DFT results

Calculations on the rock-salt PbTe (210) surface (PbTe termination above PbTe, from the bulk band edges) with r2SCAN+rVV10 yield an electron affinity χ of 3.75 eV. As measured, PbTe (Fm-3m) has an electron affinity of 4.6 eV (photoemission). Calculations on the Nb$_{10}$Si$_{6}$C (0001) surface (P$\bar{3}$1m) (half a layer of Nb termination above Nb$_{3}$Si$_{3}$) with DFT (r2SCAN) yield a direction-averaged surface stress (tensile positive) of 2.3 N/m. Calculations on SbTe (Imm2) with r2SCAN+rVV10 yield an energy of exfoliation of 21.5 meV Å⁻², a per-atom exfoliation energy of 96 meV/atom, a monolayer work function of 4.84 eV, an out-of-plane distance between a layer's outermost nuclei of 4.21 Å and a bulk interlayer spacing of 7.52 Å. Calculations on the Sr$_{3}$AlN$_{3}$ (100) surface (P2$_{1}$/c) (2 Sr termination above N) with DFT (r2SCAN) (remark: The ionisation energy lies outside the usual range, so it may be wrong) yield a depth of empty surface states below the conduction band minimum of 1.99 eV and a direction-averaged surface stress (tensile positive) of 0.9 N/m.